First-principles data

anatase HfO2 (I41/amd), at 6 GPa / r2SCAN / volume: 13.4 Å³/atom; vs expt.: HfO2 (P21/c) at ambient pressure: volume = 11.53 Å³/atom (diffraction)
Cs4Au4Se2TeS (Imm2) / LDA (remark: doubtful: it relaxed to a cell whose proportions differ from the given one's by over 8%) / volume: 32.4 Å³/atom
yttrium sesquiselenide (Y2Se3) (R-3m) / optPBE-vdW / volume: 29.3 Å³/atom
zinc indium tin oxide ZnIn2SnO6 (R3), +2.4% uniaxial strain parallel to [0001] / r²SCAN+rVV10 / volume: 12.1 Å³/atom
Mo-Ru-Ni compound MoRuNi2 (I4/mmm) / WC / volume: 12.4 Å³/atom
HfPbSe3Te (P3m1) / r²SCAN+D3(BJ) / volume: 28.0 Å³/atom
CoNi3 (P4/mmm) / r2SCAN / volume: 10.5 Å³/atom
LaInSi2 (P-3m1) / HSE06 / volume: 23.6 Å³/atom
B3AlP2As2 (R3m) / PET-MAD-S 1.6 (machine-learned potential) / volume: 14.5 Å³/atom
W8AlC3 (P422) / MS-PBEl / volume: 12.7 Å³/atom
ZrPtS2Se2 (C2/m) / LDA / volume: 20.9 Å³/atom
In2Ga2Se3Te (R3m) / HSE06+D3(BJ) / volume: 27.0 Å³/atom